Computed values

When a (11-20)-oriented surface of ordered Cd0.5Hg0.5S0.5Se0.5 (P3m1, trigonal) (6.5 Å film) is calculated with PBEsol (remark: doubtful: it includes the strain energy of another functional's geometry), the surface energy is 0.27 J/m².

In the lab, HgS (F-43m) shows an optical gap of 0.54 eV (film, absorption edge from transmission and reflection). We ran HSE06 on the (110) surface of β-HgS (F-43m) (12.5 Å film) and found that its calculated band gap is 1.25 eV.

We ran HSE06@PBE on an isolated sheet of LiGaCl4 (C2/m, monoclinic) (3 layers) and found that its calculated smallest direct gap is 4.616 eV.

We ran PBE on Mo substituting for Ti in Zr3TiN4 (Pm-3m) (1 in 4) and found that its density of states within about 0.4 eV of the Fermi level is 0.403 states/eV per atom.

When a (100)-oriented surface of ordered W0.5Mo0.5Si2 (Cmmm, orthorhombic) (4.5 Å film) is calculated with PBEsol, the density of states within about 0.2 eV of the Fermi level is 0.719 states/eV per atom.

We ran LDA on a neutral Mo antisite on the Ti site (Mo_{Ti}) (site 2 of 2) in Ti2Mo2C3 (R3m, rhombohedral) (28-atom cell, from the pure elements) (remark: doubtful: it includes the strain energy of another functional's geometry) and found that its formation energy is 1.01 eV.

We ran LDA on Ge2Si5C5 (Cm, monoclinic) (remark: doubtful: it includes the strain energy of another functional's geometry) and found that its formation energy is 0.60 eV per atom.

We ran PBEsol on TaW (P2/m, monoclinic) and found that its volume is 16.5 Å³ per atom.

When a (110)-oriented surface of ordered Ta0.5Nb0.5Ru (P4/mmm, tetragonal) (6.5 Å film) is calculated with PBE, the work function is 4.58 eV.

We ran PBE on the (11-20) surface of LiAlPI (R3m) (6.3 Å film) (remark: doubtful: the cells may differ in a second way, such as a distortion that only some of them made, so their differences needn't come from the stated change) and found that its electron affinity is 3.24 eV.

We ran PBE on a (10-10)-oriented surface of Pb2SnSeTe2 (P-3m1, trigonal) (11.8 Å film) and found that its electron affinity is 4.02 eV.

We ran PBEsol on a (11-20)-oriented surface of ordered Ga0.5Al0.5N (R-3m, rhombohedral) (4.4 Å film) and found that its mean distance to the nearest neighbour is 2.013 Å, its distance between the film's outermost nuclei is 2.929 Å and its shortest distance between two atoms is 1.971 Å.

We ran rSCAN on Si substituting for P (next to 4 Ga) in Ga3AlP4 (P-4m2) (1 in 16) (remark: doubtful) and found that its net spin moment of the cell is 0.267 μB and its largest spin moment on one atom is 0.045 μB.

We ran LDA on Si-site Ge (Ge_{Si}) in orthorhombic PtSi (Pnma, orthorhombic) (25% Ge) and found that its density of states within about 0.4 eV of the Fermi level is 0.249 states/eV per atom.

When the (001) surface of rock-salt InN (Fm-3m) (11.6 Å film) is calculated with revPBE (remark: doubtful: it includes the strain energy of another functional's geometry), the surface energy is 0.53 J/m².

We ran PET-MAD-S 1.6 (machine-learned potential) on Re2AlB2 (Cmmm, orthorhombic) and found that its volume is 10.5 Å³ per atom.

When Ga-site Si (Si_{Ga}) (site 2 of 3) in Ga3Al3N5P (P3m1, trigonal) (1 in 9) is calculated with PET-OMat-S (machine-learned potential), the substitution energy is 0.31 eV.

When a neutral Te vacancy in a sheet of GeCrTe3 (30-atom cell) is calculated with HSE06 (remark: doubtful), the electron affinity is 5.14 eV.

When SnPtS2Se2 (C2/m) is calculated with r2SCAN+rVV10, the calculated band gap is 0.40 eV.

When Sn3STe2 (P-3m1, trigonal) is calculated with MACE-MPA-0 (machine-learned potential) (remark: without LO-TO splitting), the highest zone-center phonon frequency is 182 cm⁻¹.

We ran HSE06 on Al-site Si (Si_{Al}) (site 3 of 5) in GaAl5As4Sb2 (P1, triclinic) (1 in 10) and found that its calculated widest gap near the Fermi level is 0.635 eV and its calculated gap between filled and empty levels is 0.000 eV.

When O-site Cl (Cl_{O}) in Sr2GaVO6 (Fm-3m, cubic) (1 in 24) is calculated with PBE, the net spin moment of the cell is 1 μB and the largest spin moment on one atom is 0.688 μB.

In experiments on SnO2 (P42/mnm), the band gap is 3.6 eV (n-type). We ran r2SCAN on the (100) surface of rutile SnO2 (P42/mnm) (4.8 Å film) and found that its calculated band gap is 2.22 eV.

When MnZnS2 (P3m1, trigonal) is calculated with mBJ (remark: not the ground state), the largest spin moment on one atom is 4.267 μB.